Computed values

| Crystal | Symmetry | expt. | Method | Result |
|---|---|---|---|---|
| B2 ZrCo | Pm-3m | - | HSE06+D3 | spin magnetic moment of Zr 0.34 μB; spin magnetic moment of Co 1.75 μB |
| C15 ZrZn2 | Fd-3m | - | revTPSS | spin magnetic moment of Zr 0.48 μB |
| cubic Laves phase ZrFe$_2$ | - | ordered moment -0.32 μB (single crystal, for Zr, 4.2 K, polarized and unpolarized neutron diffraction), ordered moment 2.11 μB (for Fe, leaving out a diffuse negative magnetisation, at 4.2 K, by polarised neutron diffraction, on a single crystal) | revTPSS | spin magnetic moment of Zr 0.38 μB; spin magnetic moment of Fe 1.89 μB |
| Zr$_2$Co | I4/mcm, tetragonal | - | rVV10 | spin magnetic moment of Zr 0.00 μB; spin magnetic moment of Co 0.00 μB |